Calculated properties

| Formula | Symmetry | System | Method | Calculated band-gap energy [eV] | lab value |
|---|---|---|---|---|---|
| monoclinic Mg4Ca4SeSTe6 | Pm, No. 6 | - | optB86b-vdW | 1.87 | - |
| tetragonal B2PAs | P-4m2, No. 115 | +0.75% biaxial strain in the (100) plane | optB86b-vdW | 0.99 | - |
| trigonal AlIn5P4As2 | P3m1, No. 156 | - | HSE06 hybrid DFT | 1.25 | - |
| monoclinic Sn2Pb2Se2TeS | Cm, No. 8 | +1.6% uniaxial strain along [010], other dimensions held | HSE06 hybrid DFT | 0.60 | - |
| hexagonal SnAlTi4C2 | P-6m2, No. 187 | - | HSE06 hybrid DFT | 0.00 | - |
| cubic PdLaSb | F-43m, No. 216 | - | HSE06 hybrid DFT | 0.60 | - |
| cubic ZnNb3 | Pm-3m, No. 221 | - | PBEsol+DMFT | 0.00 | - |
| trigonal Sn2Ir2Ag | P-3m1, No. 164 | - | SOGGA11 | 0.00 | - |
| tetragonal B4PAsSb2 | I-42m, No. 121 | -1.5% biaxial strain in the (001) plane | r²SCAN+D3(BJ) | 0.76 | - |
| cubic niobium(II) oxide (NbO) | Pm-3m, No. 221 | at 10 GPa | WC | 0.00 | NbO (Pm-3m) at ambient pressure: band gap = 0 eV (a metal, no gap) |
| tetragonal Al2Ag2La | I4/mmm, No. 139 | - | HSE06 hybrid DFT | 0.00 | - |
| monoclinic NiV | P21/m, No. 11 | +1.6% uniaxial strain along [010] | HSE06 hybrid DFT | 0.00 | - |
| hexagonal GaRuY | P-6m2, No. 187 | - | DFT (PBEsol) | 0.00 | - |
| trigonal HgAcO6I | P312, No. 149 | +1% biaxial strain in the (10-10) plane | DFT (PBEsol) | 1.44 | - |
| tetragonal InZn2AgSe4 | I-42m, No. 121 | -4.5% biaxial strain in the (001) plane | SCAN0 | 2.31 | - |
| KNbO3 | P4mm | +2% uniaxial strain along [001] | HSE06 hybrid DFT | 2.99 | - |
| tetragonal palladous oxide | P42/mmc, No. 131 | - | r²SCAN50 | 4.95 | band gap = 1.0 eV |
| trigonal MoW3Se2Te6 | P3m1, No. 156 | -1.2% uniaxial strain along [1-100] | HSE06 hybrid DFT | 0.65 | - |
| SrCa2Sb2 | P-3m1 | on the lattice of SrCa2As2 | N12-SX | 1.55 | - |
| tetragonal PbGaNaO4 | I-4, No. 82 | - | DFT-LDA | 1.41 | - |
| monoclinic In2Ga2N3As | Cm, No. 8 | - | DFT (PBEsol) | 0.00 | - |
| B2AsSb | P-4m2 | - | HSE06 hybrid DFT | 1.43 | - |
| orthorhombic Cd3MgBa2Ge4 | C222, No. 21 | -1% biaxial strain in the (001) plane | DFT (PBEsol) | 0.00 | - |
| monoclinic Au2ScLuO6 | P2/m, No. 10 | +4.5% biaxial strain in the (100) plane, other dimensions held | HSE06 hybrid DFT | 1.43 | - |